Crystal  Space group  Theory  Cell volume per atom [Å³/atom]  expt.
Cs4IrO5  No. 79  r2SCAN  23.2  -
Y3Bi2Se  Immm  r2SCAN+rVV10  28.6  -
BiCaY  No. 139  r2SCAN+rVV10  31.7  -
Fe4InY4  No. 12  r2SCAN  21.6  -
F12H6Tc  No. 148  r2SCAN+rVV10  10.7  -
FNb5O12  No. 51  r2SCAN  12.1  -
As2CoTi5  No. 140  r2SCAN  15.3  -
La3YAs4  Cmmm  r2SCAN+rVV10  28.2  -
AgInMg2  No. 123  r2SCAN  20.3  -
MnFeTi(PO4)3  R3c  r2SCAN+U  12.3  -
BaAuScS3  P21/m  r2SCAN  23.2  -
Ba3PtS2  No. 71  r2SCAN+rVV10  32.4  -
HfInO6Ru  No. 102  r2SCAN  12.1  -
InPtRu2Sc4  No. 166  r2SCAN  17.9  -
C14H18Cl2N6O6  No. 2  r2SCAN+rVV10  9.6  volume 10.01 Å³/atom (100 K, diffraction)
Co3Ga5Y2  No. 72  r2SCAN  16.3  -